First-principles data

When the Sr-Ca-Pt-Ga compound SrCaPt<sub>2</sub>Ga [Imm2] ((010) in-plane biaxial strain of -0.5%) is calculated with r²SCAN, the a-axis lattice constant is 4.223 angstrom, the b-axis lattice constant is 5.733 angstrom, the c lattice constant is 9.197 angstrom, the theoretical density is 8.764 g/cm3, the average nearest-neighbour interatomic distance is 2.779 angstrom and the shortest Ca–neighbor distance in the first coordination shell is 3.091 angstrom.
When the Pt-Ni-Pd compound Pt<sub>8</sub>NiPd [P4/m] is calculated with HSEsol, the electronic density of states near the Fermi level (within about 0.2 eV) is 0.520 states/eV per atom, the spin polarization P close to the Fermi level is -31.13 % and the highest spin magnetic moment among all atomic sites is 1.419 Bohr magnetons.
We ran LDA on Ti2Pt2GeSi [R3m] (-3% biaxial strain in the (0001) plane) and found that its calculated E<sub>gap</sub> is 0.72 eV.
We ran r²SCAN on Fe9Ge [C2/m] (at 10 GPa) and found that its magnetic moment per atom is 2.24 μB/atom.
When yttrium fluorosulfide (YSF) [Pnma] ((001) in-plane biaxial strain of -1%) is calculated with r²SCAN, the lowest zone-center optical phonon frequency (negative if imaginary) is 38.10 cm-1, the mean high-frequency relative permittivity is 4.190 and the direction-averaged n(0) is 2.047.
When VFe<sub>4</sub>AlSi<sub>2</sub> (vanadium iron aluminum silicide) [R-3m] ((10-10) in-plane biaxial strain of -1.5%) is calculated with HISS, the calculated lowest direct bandgap is 2.240 eV, the energy relative to the unstrained structure is 9.724 meV per atom and the average in-plane normal stress (+ tensile, − compressive) is -10.37 GPa.
We ran HSE06+D3(BJ) on MgPb<sub>2</sub>I<sub>6</sub> (magnesium lead iodide) [C2/m] (-1.5% strain applied along the [010] axis) and found that its calculated E<sub>gap</sub> is 3.05 eV.
When the Ta-Pt compound TaPt<sub>2</sub> [Cmcm] is calculated with PBEsol, the E<sub>form</sub> is -0.76 eV per atom.
We ran HSE06+D3 on nitrous oxide (N<sub>2</sub>O) [Pnma] (under 1 GPa pressure) and found that its a-axis lattice constant is 5.893 angstrom, its b-axis lattice constant is 5.519 angstrom, its c lattice constant is 5.313 angstrom, its theoretical density is 1.692 g/cm3, its average nearest-neighbour interatomic distance is 1.145 angstrom and its shortest O–neighbor distance in the first coordination shell is 1.187 angstrom. Experimentally, N2O (solid, Pa-3) at ambient pressure has a density of 1.605 g/cm³ (78 K).
We ran rSCAN on ordered Sc<sub>0.5</sub>In<sub>0.5</sub>N [P4/nmm] (remark: doubtful: it includes the strain energy of another functional's geometry) and found that its E<sub>form</sub> is -1.06 eV per atom.
When In<sub>2</sub>Ga<sub>2</sub>N<sub>3</sub>As [Pmm2] ((010) in-plane biaxial strain of +3.6%) is calculated with PET-OMAD-S (machine-learned potential), the energy relative to the unstrained structure is 22.57 meV per atom and the average in-plane normal stress (+ tensile, − compressive) is 5.886 GPa.
When Ta3B4 [Immm] is calculated with r²SCAN, the volume is 10.3 Å^3/atom. In the lab, Ta3B4 (Immm) shows a volume of 10.30 Å³/atom (diffraction).
We ran PET-OMAD-S (machine-learned potential) on the La-In-Ga compound La<sub>3</sub>In<sub>2</sub>Ga [P-3m1] (+0.75% strain applied along the [11-20] axis) (remark: doubtful: this method may have relaxed the cell to another structure than the given one) and found that its volume is 27.6 Å^3/atom.
When the Ta-Cr-Fe compound Ta<sub>2</sub>CrFe [Fm-3m] ((001) in-plane biaxial strain of +2%) is calculated with PET-OMat-S (machine-learned potential) (remark: without LO-TO splitting), the highest-frequency Γ mode without LO–TO splitting is 278 cm-1.
We ran PET-OMat-S (machine-learned potential) on Ta<sub>2</sub>Mo<sub>3</sub>N<sub>5</sub> (tantalum molybdenum nitride) [P-6m2] and found that its G<sub>Hill</sub> is 171.5 GPa, its Hill-averaged Young's modulus is 442.5 GPa, its C<sub>11</sub> is 588.3 GPa, its C<sub>12</sub> is 211.9 GPa, its C<sub>13</sub> is 227.5 GPa and its C<sub>33</sub> is 659.4 GPa.
When ordered Si<sub>0.25</sub>Ge<sub>0.75</sub>O<sub>2</sub> [P-4] (ε<sub>biax</sub> = +2.4% in the (001) plane, all other strains zero) is calculated with PBEsol (remark: without LO-TO splitting), the highest-frequency Γ mode without LO–TO splitting is 1010 cm-1.